DFT results

Crystal; Space group; System; lab value; Method; Formation energy [eV/atom]
Hf36B; P-3m1; NM calculation; -; r2SCAN; -0.02
Be35NiSe36; P1; -; -; r2SCAN; -0.83
CaSn3O4; P-62c; -; -; r2SCAN; -1.76
Ba3SnS4; Pm-3m; -; -; r2SCAN; -1.88
ScAl2B6; P6/mmm; -; -; r2SCAN; -0.34
RhSi; P2_1/c; -; RhSi (P213): formation enthalpy -122.17 kJ/mol; r2SCAN; -0.82
Ti4C3Bi; P6_3/mmc; -; -; r2SCAN; -0.78
CuV(PO4)2; P2_1/m; -; -; r2SCAN+U+rVV10; -2.17
TaMoS4; Pm; -; -; r2SCAN+D4; -1.10
La7YTi8Sb8O48; P312; -; -; r2SCANh; -2.86
Zr4SnC2; Cmcm; -; -; r2SCAN; -0.79
ZrCrSi; Pnma; -; -; r2SCAN; -0.63
La2Zn17; R-3m; -; formation enthalpy -473 kJ/mol (give or take 0.036, at 298 K, by solution calorimetry in tin); r2SCAN; -0.30
Sr16ErSc15O40; Cm; -; -; r2SCAN; -3.43
MgIn16Ge7Te32; I-4; -; -; HSEsol; -0.26
Y4CSe3; I4/mmm; -; -; r2SCAN; -1.65
NbCrSi; P-62m; -; -; r2SCAN; -0.46
CaB2C6; Amm2; -; -; r2SCAN+rVV10; -0.20
BiAl72O72N23; P3m1; -; -; r2SCAN; -2.71
Mn13Fe2; P-421m; -; -; r2SCAN; 0.07
hexagonal GaS; -; -; formation enthalpy -46.4 kcal/mol (298 K, combustion calorimetry); HSE06+D3; -0.77
Fe2(C2O4)(HPO4)2·2H2O; P-1; -; -; r2SCAN+U+rVV10; -1.62
BeCdGe2P4; I-4; -; -; HSE06; -0.21
CoTiO3; R-3; -; formation enthalpy -1207.5 kJ/mol (trigonal, 298 K); r2SCAN; -2.48
MnPd5; Cmmm; -; -; r2SCAN; -0.26
PbSn(BO3)2; R-3; -; -; r2SCAN; -2.15
TaV2C2; R-3m; -; -; LDA; -0.57
TlSr7Mg16O24; Fmmm; -; -; r2SCAN; -2.79
CrCoP; Pnma; -; -; r2SCAN; -0.56
Cu2CdGeTe2Se2; C2; -; -; HSE06+D3; -0.30
antiperovskite Sr3BiN; -; -; -; r2SCANh; -1.08
Y36WMo5O72; P-1; -; -; r2SCAN; -3.57